Computed values

[PET-OMAD-S+D3(BJ) (machine-learned potential)] ZrS2 (No. 137): mean atomic volume = 19 Å3/atom
[PBEsol] SiO2 (Ima2), +1% uniaxial strain along [100]: mean atomic volume = 18 Å3/atom; vs experiment: unstrained SiO2 (P3221): volume 12.55 Å³/atom (diffraction)